HSE06@PBE predicts that AlBN2 in R3m has a calculated band gap of 4.49 eV.
GGA-PBE predicts that tetragonal MoGeHf in I4mm, no. 107 has a formation energy of -0.27 eV per atom.
AM05 predicts that hexagonal CoSb6Se2 in P-62m, no. 189 (on the lattice of CoSb6Te2) has a density of states at the Fermi level of 0.615 states/eV per atom.
PBE+U gives tetragonal CoMnCs2F6 in P4/mmm, no. 123 a lattice constant a of 4.347 Å and a lattice constant c of 8.666 Å.
LDA gives orthorhombic Al5Ni in Immm, no. 71 (at 1.5 GPa) a density of states within about 0.4 eV of the Fermi level of 0.409 states/eV per atom.
GW (G0W0@PBE) gives wurtzite GaAs in P63mc (-0.75% uniaxial strain along [0001]) a calculated band gap of 1.15 eV. Measurements on unstrained GaAs (cubic, F-43m) find a band gap of 1.35 eV.
SevenNet-0 (machine-learned potential) predicts that B2 CuPd in Pm-3m (+2% biaxial strain in the (001) plane, other dimensions held) has an energy relative to the unstrained cell of 9.666 meV/atom and a mean in-plane stress, positive in tension of 5.379 GPa.
GGA-PBE gives orthorhombic Al3PN2 in Cmc2_1, no. 36 (-3% uniaxial strain along [001]) an electron effective mass of 0.37 electron masses.
WC predicts that rhombohedral InGaO3 in R3c, no. 161 (-1.5% biaxial strain in the (0001) plane) has a hole mass (harmonic mean over directions) of 1.418 m_e, an energy relative to the unstrained cell of 6.149 meV/atom and a mean in-plane stress, positive in tension of -5.944 GPa.
r²SCAN predicts that monoclinic FeCa2SbO6 in P2_1/m, no. 11 has a largest spin moment on one atom of 4.080 μB.
GGA-PBE predicts that CdMgSTe in R3m (+2% biaxial strain in the (10-10) plane) has a lattice constant a of 4.313 Å, a lattice constant c of 22.00 Å, a density of 4.091 g/cm³, a mean distance to the nearest neighbour of 2.635 Å, a shortest distance from S to its first shell of neighbours of 2.571 Å and a longest distance from S to its first shell of neighbours of 2.604 Å.
GGA-PBE gives rock-salt aluminum antimonide in Fm-3m, no. 225 (at 0.5 GPa) a density of states within about 0.2 eV of the Fermi level of 0.577 states/eV per atom, a mean Fermi velocity of 8.758 10⁵ m/s and an enthalpy relative to the wurtzite structure of 192.3 meV/atom.
GGA-PBE predicts that orthorhombic MnZrSi in Pnma, no. 62 (spins alternating (010) planes) has a magnetic moment of 0.00 μB per atom.
GGA-PBE predicts that tetragonal HZO (HfZrO4) in I4_1/a, no. 88 (+3% biaxial strain in the (001) plane, other dimensions held) has an electron effective mass of 0.83 electron masses.
GGA-PBE gives Hf3SnO8 in Pm-3m (remark: doubtful: it includes the strain energy of another functional's geometry) a formation energy of -2.92 eV per atom.
PBE0@PBE gives monoclinic CdBa2O3 in C2/c, no. 15 a calculated band gap of 4.32 eV.
LDA predicts that orthorhombic Sn3SiO8 in Pmmm, no. 47 (Pmmm order with 0% unlike pairs) (remark: doubtful: it includes the strain energy of another functional's geometry) has a formation energy of -2.13 eV per atom.
GGA-PBE predicts that Fe2Co2Ni in C2/m (at 10 GPa) has a longest distance from Ni to its first shell of neighbours of 2.474 Å and a change in volume of -4.636 %.
GGA-PBEsol gives vacancy-ordered double perovskite cesium tellurium chloride (-2% biaxial strain in the (001) plane) a static dielectric constant of 7.3.
GGA-PBEsol gives cubic perovskite Rh3YB (+3% biaxial strain in the (110) plane) a volume of 14.8 Å³ per atom. Experiment gives unstrained Rh3YB (Pm-3m) a volume of 14.44 Å³/atom (diffraction).
GGA-PBE predicts that orthorhombic Ni3PdFe2Mn2 in Pmmm, no. 47 (-1.5% uniaxial strain along [010]) has a lattice constant a of 3.565 Å, a lattice constant b of 3.719 Å, a lattice constant c of 7.501 Å, a density of 8.417 g/cm³, a mean distance to the nearest neighbour of 2.546 Å and a shortest distance from Ni to its first shell of neighbours of 2.526 Å.
PBE+D3 gives trigonal tin monophosphide (SnP) in P-3m1, no. 164 (remark: doubtful: it includes the strain energy of another functional's geometry) an energy relative to the I4mm structure of 21.50 meV/atom.
PET-MAD-S 1.6 (machine-learned potential) gives orthorhombic SnSi2O6 in C222, no. 21 a volume of 16.2 Å³ per atom.
GW (G0W0@PBE) predicts that alpha-cristobalite silica has a calculated band gap of 8.73 eV. Measurements on SiO2 (quartz, P3121) find a band gap of 9.0 eV (approximate).
rev-vdW-DF2 gives monoclinic NiMnP2S6 in C2, no. 5 a magnetic moment of 0.30 μB per atom.
RPBE predicts that BaSrZr2O6 in Imm2 (+1.2% uniaxial strain along [001]) has a calculated band gap of 3.43 eV.
optB88-vdW gives monoclinic MoW2GeSi5 in Cm, no. 8 (+3% uniaxial strain along [001]) a density of states within about 0.2 eV of the Fermi level of 0.137 states/eV per atom, an energy relative to the unstrained cell of 12.68 meV/atom and a uniaxial stress, positive in tension of 9.388 GPa.
GGA-PBE gives GeSi5C5Sn in P3m1 (remark: doubtful: it includes the strain energy of another functional's geometry) a formation energy of 0.26 eV per atom.
PBE0 predicts that monoclinic CrAgP2Se6 in C2, no. 5 has a magnetic moment of 0.30 μB per atom.
GGA-PBE predicts that hexagonal RuNb in P-6m2, no. 187 has a volume of 16.1 Å³ per atom. As measured, RuNb (P4/mmm) has a volume of 15.21 Å³/atom (diffraction).
GGA-PBE gives orthorhombic CuAuCsCl3 in Ama2, no. 40 (+0.8% uniaxial strain along [100]) a volume of 32.1 Å³ per atom.
SevenNet-l3i5 (machine-learned potential) predicts that hexagonal WVC2 in P-6m2, no. 187 has a lowest optical phonon at the zone centre (negative if imaginary) of 100.5 cm⁻¹.